K2MnS2 (No. 72), uniaxially strained by +1.6% along [100], zero transverse strain by PBEsol => mean nearest-neighbour distance 2.707 angstrom, shortest S–X distance (X in the first shell) 2.410 angstrom, largest S–ligand distance in the first coordination shell 2.410 angstrom
Mg2SiO4 (No. 227), -3% biaxial strain parallel to (001) by PET-OMat-S (machine-learned potential) => cell volume per atom 9.3 Å³ per atom; vs experiment: unstrained Mg2SiO4 (Fd-3m): volume = 9.36 Å³/atom (diffraction)
Bi3SbS6, sheet by HSE06 => calculated E_g (direct) 1.739 eV
hcp Ti, +1% [1-100] uniaxial strain by GFN1-xTB (tight binding) (remark: without LO-TO splitting) => ω_max(Γ) 306 cm^-1
Ni2PClBr2, sheet, +3% uniaxial strain in its plane, at right angles to a shortest lattice vector, other dimensions held by RPBE (remark: doubtful) => work function 5.71 eV
Cd2SnGeAs4 (No. 5) by r2SCAN => a 8.575 angstrom, unit cell dimension b 11.68 angstrom, length of lattice vector c 6.064 angstrom, ρ_calc 5.535 g cm⁻³, mean nearest-neighbour distance 2.523 angstrom
Mg2ZrTiO6 (No. 123) by PBE => electron effective mass m* 0.28 mₑ
BiSbTe3, sheet by PBEsol+D3(BJ) => conduction band minimum below the vacuum level 4.17 eV
CoNiCu2 (No. 65) by r2SCAN => net magnetization 0.59 μ_B/atom
TaW2MoS8 (No. 187) by PBEsol (remark: doubtful) => density of states N(E) averaged over approximately E_F ± 0.4 eV 0.172 states/eV per atom
SnReS2Se2, sheet by LDA+SOC => density of states N(E) averaged over approximately E_F ± 0.2 eV 0.380 states/eV per atom
Mg2SnGeO6 (No. 146), +1% [11-20] uniaxial strain by HSE06@PBE => calculated E_g (direct) 4.699 eV